Within LDA+U, LiMgVO4 (space group Cmcm) is found to have a computed min. direct gap of 3.794 eV. In the lab, it shows a band gap of 3.43 eV (powder, UV-Vis diffuse reflectance).
PtTiTe3S (space group P3m1) was studied in rVV10, where its atomic volume equals 25.9 Å³ per atom.
Within DFT (r2SCAN), Ga6Se5S (space group P3m1) is found to have a hole effective mass (harmonic mean over directions) of 0.347 mₑ.
NbAu₄ (space group Fmmm, No. 69) was studied in SCAN, where its density of states within about 0.4 eV of the Fermi energy equals 0.470 states/eV per atom.
Within r2SCAN+rVV10, Ba2LaRuO6 (space group P-1) (remark: not the ground state) is found to have a net magnetic moment μ of 0.30 Bohr magnetons per atom.
Within DFT (PBEsol), Hf₂V₃Co (space group R3̄m, No. 166) ([112̄0] axis strained by +2%, remaining dimensions unchanged) is found to have a density of states within about 0.2 eV of the Fermi energy of 0.816 states/eV per atom, a strain energy of 4.564 meV atom⁻¹ and a uniaxial stress (+ tensile, − compressive) of 4.826 GPa.
CsSnBr₃ (space group I4/mcm, No. 140) was studied in DFT (r2SCAN), where its atomic volume equals 39.2 Å³ per atom.
Within DFT (r2SCAN), MnMoAl (space group P4/nmm, No. 129) is found to have an E_f of 0.04 eV atom⁻¹.